Simulation summary

compound & space group & system & expt. & method & remark & result \\
\hline
Pb$_{2}$TiSnO$_{6}$ & Fm-3m, #225 & +2% uniaxial strain along [110] & - & DFT (LDA) & - & calculated min. direct gap 2.249 eV \\
beta-tin germanium & I4$_{1}$/amd, #141 & - & Ge (diamond cubic, Fd-3m): highest zone-centre phonon 300.5 cm⁻¹ (300 K, micro-Raman spectroscopy) & GFN1-xTB (tight binding) & without LO-TO splitting & top zone-centre optical mode 76 cm⁻¹ \\
rock salt zirconium nitride & Fm-3m, #225 & -2.4% uniaxial strain along [001] & unstrained ZrN (Fm-3m): volume 11.99 Å³/atom (diffraction) & rSCAN & - & V/N 11.8 Å3/atom \\
SiWO5 & I4mm & at 6 GPa & - & r2SCAN+SOC & - & calculated bandgap energy 1.93 eV \\
CdZnSeTe & R3m, #160 & - & - & HSE06+D3(BJ) & - & calculated min. direct gap 0.756 eV \\
HfW & P4/mmm, #123 & - & - & AM05 & - & density of states within about 0.2 eV of the Fermi energy 0.998 states/eV per atom; Fermi-surface average of v$_{F}$ 4.831 10⁵ m/s \\
Se & C2/m & at 0.5 GPa & Se (P21/c) at ambient pressure: volume 30.28 Å³/atom (diffraction) & DFT-r2SCAN & - & V/N 22.7 Å3/atom \\
MgCdPb$_{2}$O$_{6}$ & R3, #146 & - & - & PET-MAD-S 1.6 (machine-learned potential) & - & Voigt–Reuss–Hill shear modulus 53.70 GPa; VRH Young's modulus 141.8 GPa; C11 239.9 GPa; C12 126.2 GPa; C13 80.14 GPa; C33 166.9 GPa \\